Simulation summary

r²SCAN predicts that tetragonal MgTiNi₂Bi₂ (space group #122) (temperature: 300) has a c-axis κ_lat at 300 K from first-principles Boltzmann transport (r²SCAN) of 6.57 W/(m K). r²SCAN predicts that rhombohedral BP (space group #160) (temperature: 300) has a c-axis κ_lat at 300 K from first-principles Boltzmann transport (r²SCAN) of 318.89 W/(m K). As measured, BP (F-43m) has a thermal conductivity of 350 W/(m K) (300 K). r²SCAN predicts that orthorhombic Y₃GaTe₆ (space group #36) (temperature: 300) has a c-axis κ_lat at 300 K from first-principles Boltzmann transport (r²SCAN) of 1.55 W/(m K). r²SCAN predicts that cubic LiHfPdIn (space group #216) (temperature: 300) has a c-axis κ_lat at 300 K from first-principles Boltzmann transport (r²SCAN) of 11.61 W/(m K).